Computed values

Sc5O6 (C2/m) by r2SCAN meta-GGA (remark: metallic, and in good metals electrons carry most of the heat) -> electronic thermal conductivity by Wiedemann Franz at 300 K 34 W/(m K), bulk over shear modulus 1.57, longitudinal sound speed 8.57 km/s, transverse sound speed 5.03 km/s, mean sound speed 5.57 km/s, Debye temperature 734 K, minimum lattice thermal conductivity 2.0 W/(m K)
rock-salt SnAs (Fm-3m, #225) by r2SCAN meta-GGA (remark: metallic, and in good metals electrons carry most of the heat) -> electronic thermal conductivity by Wiedemann Franz at 300 K 78 W/(m K), bulk over shear modulus 1.69, longitudinal sound speed 4.37 km/s, transverse sound speed 2.51 km/s, mean sound speed 2.79 km/s, Debye temperature 289 K, minimum lattice thermal conductivity 0.63 W/(m K) [experimental value: Debye temperature = 204 K (single crystal, calorimetric, T^3 term of low-temperature specific heat)]
In3Pd2 (P-3m1, #164) by r2SCAN meta-GGA (remark: metallic, and in good metals electrons carry most of the heat) -> electronic thermal conductivity by Wiedemann Franz at 300 K 84 W/(m K), bulk over shear modulus 2.42, longitudinal sound speed 4.21 km/s, transverse sound speed 2.17 km/s, mean sound speed 2.43 km/s, Debye temperature 267 K, minimum lattice thermal conductivity 0.65 W/(m K)
Al3AgMg3Ge2 (P-62m, #189) by r2SCAN meta-GGA (remark: metallic, and in good metals electrons carry most of the heat) -> electronic thermal conductivity by Wiedemann Franz at 300 K 31 W/(m K), bulk over shear modulus 1.90, longitudinal sound speed 5.53 km/s, transverse sound speed 3.08 km/s, mean sound speed 3.43 km/s, Debye temperature 388 K, minimum lattice thermal conductivity 0.94 W/(m K)
Sc4As2PS (P2/m, #10) by r2SCAN meta-GGA (remark: metallic, and in good metals electrons carry most of the heat) -> electronic thermal conductivity by Wiedemann Franz at 300 K 47 W/(m K), bulk over shear modulus 1.43, longitudinal sound speed 6.70 km/s, transverse sound speed 4.03 km/s, mean sound speed 4.46 km/s, Debye temperature 494 K, minimum lattice thermal conductivity 1.1 W/(m K)
InPtSc (P-62m, #189) by r2SCAN meta-GGA (remark: metallic, and in good metals electrons carry most of the heat) -> electronic thermal conductivity by Wiedemann Franz at 300 K 15 W/(m K), longitudinal sound speed 4.08 km/s, transverse sound speed 1.89 km/s, mean sound speed 2.13 km/s, Debye temperature 236 K, minimum lattice thermal conductivity 0.61 W/(m K)
Pd4S (P-421c, #114) by r2SCAN meta-GGA (remark: metallic, and in good metals electrons carry most of the heat) -> electronic thermal conductivity by Wiedemann Franz at 300 K 13 W/(m K), bulk over shear modulus 4.00, longitudinal sound speed 4.53 km/s, transverse sound speed 1.96 km/s, mean sound speed 2.21 km/s, Debye temperature 268 K, minimum lattice thermal conductivity 0.78 W/(m K)
RuW2Ta3 (P4/mmm, #123) by r2SCAN meta-GGA (remark: metallic, and in good metals electrons carry most of the heat) -> electronic thermal conductivity by Wiedemann Franz at 300 K 70 W/(m K), bulk over shear modulus 2.63, longitudinal sound speed 4.85 km/s, transverse sound speed 2.43 km/s, mean sound speed 2.73 km/s, Debye temperature 320 K, minimum lattice thermal conductivity 0.84 W/(m K)
LaAg3Al2 (P6/mmm) by r2SCAN meta-GGA (remark: metallic, and in good metals electrons carry most of the heat) -> electronic thermal conductivity by Wiedemann Franz at 300 K (PBEsol) 20 W/(m K), bulk over shear modulus 3.18, longitudinal sound speed 4.20 km/s, transverse sound speed 1.98 km/s, mean sound speed 2.23 km/s, Debye temperature 243 K, minimum lattice thermal conductivity 0.61 W/(m K)
RuMoV2 (Fm-3m, #225) by r2SCAN meta-GGA (remark: metallic, and in good metals electrons carry most of the heat) -> electronic thermal conductivity by Wiedemann Franz at 300 K 49 W/(m K), bulk over shear modulus 2.10, longitudinal sound speed 6.85 km/s, transverse sound speed 3.70 km/s, mean sound speed 4.13 km/s, Debye temperature 513 K, minimum lattice thermal conductivity 1.4 W/(m K)
Zn2Ni3Ba (P6/mmm, #191) by r2SCAN meta-GGA (remark: metallic, and in good metals electrons carry most of the heat) -> electronic thermal conductivity by Wiedemann Franz at 300 K 48 W/(m K), bulk over shear modulus 2.12, longitudinal sound speed 4.52 km/s, transverse sound speed 2.43 km/s, mean sound speed 2.71 km/s, Debye temperature 319 K, minimum lattice thermal conductivity 0.82 W/(m K)
Cu3Ni (C2/m, #12) by r2SCAN meta-GGA (remark: metallic, and in good metals electrons carry most of the heat) -> electronic thermal conductivity by Wiedemann Franz at 300 K 260 W/(m K), bulk over shear modulus 2.79, longitudinal sound speed 5.35 km/s, transverse sound speed 2.64 km/s, mean sound speed 2.96 km/s, Debye temperature 395 K, minimum lattice thermal conductivity 1.2 W/(m K)
Al8Fe4Ca (I4/mmm, #139) by r2SCAN meta-GGA (remark: metallic, and in good metals electrons carry most of the heat) -> electronic thermal conductivity by Wiedemann Franz at 300 K (PBEsol) 32 W/(m K), bulk over shear modulus 1.27, longitudinal sound speed 7.15 km/s, transverse sound speed 4.43 km/s, mean sound speed 4.89 km/s, Debye temperature 592 K, minimum lattice thermal conductivity 1.5 W/(m K)
AgCu3 (P4/nmm, #129) by r2SCAN meta-GGA (remark: metallic, and in good metals electrons carry most of the heat) -> electronic thermal conductivity by Wiedemann Franz at 300 K 290 W/(m K), bulk over shear modulus 3.39, longitudinal sound speed 4.54 km/s, transverse sound speed 2.09 km/s, mean sound speed 2.35 km/s, Debye temperature 299 K, minimum lattice thermal conductivity 0.88 W/(m K)
W7V (P4/mmm, #123) by r2SCAN meta-GGA (remark: metallic, and in good metals electrons carry most of the heat) -> electronic thermal conductivity by Wiedemann Franz at 300 K 150 W/(m K), bulk over shear modulus 2.09, longitudinal sound speed 5.29 km/s, transverse sound speed 2.86 km/s, mean sound speed 3.19 km/s, Debye temperature 380 K, minimum lattice thermal conductivity 0.98 W/(m K)
NdSb (Fm-3m, #225) by r2SCAN+rVV10 (remark: metallic, and in good metals electrons carry most of the heat) -> electronic thermal conductivity by Wiedemann Franz at 300 K (r2SCAN) 27 W/(m K), bulk over shear modulus 1.64, longitudinal sound speed 4.04 km/s, transverse sound speed 2.34 km/s, mean sound speed 2.60 km/s, Debye temperature 243 K, minimum lattice thermal conductivity 0.48 W/(m K)
fluorite-type PtAl2 (Fm-3m) by r2SCAN meta-GGA (remark: metallic, and in good metals electrons carry most of the heat) -> electronic thermal conductivity by Wiedemann Franz at 300 K 110 W/(m K), bulk over shear modulus 3.22, longitudinal sound speed 5.01 km/s, transverse sound speed 2.35 km/s, mean sound speed 2.64 km/s, Debye temperature 305 K, minimum lattice thermal conductivity 0.81 W/(m K)
Zn2AuRh (P4/mmm, #123) by r2SCAN meta-GGA (remark: metallic, and in good metals electrons carry most of the heat) -> electronic thermal conductivity by Wiedemann Franz at 300 K 100 W/(m K), bulk over shear modulus 2.49, longitudinal sound speed 4.56 km/s, transverse sound speed 2.33 km/s, mean sound speed 2.61 km/s, Debye temperature 320 K, minimum lattice thermal conductivity 0.87 W/(m K)
PtMg2Sr (Cmcm, #63) by r2SCAN meta-GGA (remark: metallic, and in good metals electrons carry most of the heat) -> electronic thermal conductivity by Wiedemann Franz at 300 K 38 W/(m K), bulk over shear modulus 1.95, longitudinal sound speed 3.65 km/s, transverse sound speed 2.01 km/s, mean sound speed 2.24 km/s, Debye temperature 229 K, minimum lattice thermal conductivity 0.50 W/(m K)
InPd2Mg3 (P4/mmm, #123) by r2SCAN meta-GGA (remark: metallic, and in good metals electrons carry most of the heat) -> electronic thermal conductivity by Wiedemann Franz at 300 K 110 W/(m K), bulk over shear modulus 2.80, longitudinal sound speed 4.16 km/s, transverse sound speed 2.05 km/s, mean sound speed 2.30 km/s, Debye temperature 261 K, minimum lattice thermal conductivity 0.67 W/(m K)
InAu3Zr4 (P4/mmm, #123) by r2SCAN meta-GGA (remark: metallic, and in good metals electrons carry most of the heat) -> electronic thermal conductivity by Wiedemann Franz at 300 K (PBEsol) 28 W/(m K), bulk over shear modulus 2.51, longitudinal sound speed 4.02 km/s, transverse sound speed 2.05 km/s, mean sound speed 2.30 km/s, Debye temperature 251 K, minimum lattice thermal conductivity 0.61 W/(m K)
Sr2AlZrO6 (Fm-3m) by r2SCAN meta-GGA (remark: metallic, and in good metals electrons carry most of the heat) -> electronic thermal conductivity by Wiedemann Franz at 300 K 22 W/(m K), bulk over shear modulus 1.84, longitudinal sound speed 7.41 km/s, transverse sound speed 4.16 km/s, mean sound speed 4.63 km/s, Debye temperature 594 K, minimum lattice thermal conductivity 1.6 W/(m K)
W7Ti (P4/mmm, #123) by r2SCAN meta-GGA (remark: metallic, and in good metals electrons carry most of the heat) -> electronic thermal conductivity by Wiedemann Franz at 300 K 140 W/(m K), bulk over shear modulus 2.18, longitudinal sound speed 5.18 km/s, transverse sound speed 2.76 km/s, mean sound speed 3.09 km/s, Debye temperature 366 K, minimum lattice thermal conductivity 0.94 W/(m K)
ZnRhSr (P4/nmm, #129) by r2SCAN meta-GGA (remark: metallic, and in good metals electrons carry most of the heat) -> electronic thermal conductivity by Wiedemann Franz at 300 K 42 W/(m K), bulk over shear modulus 1.62, longitudinal sound speed 3.40 km/s, transverse sound speed 1.98 km/s, mean sound speed 2.19 km/s, Debye temperature 228 K, minimum lattice thermal conductivity 0.50 W/(m K)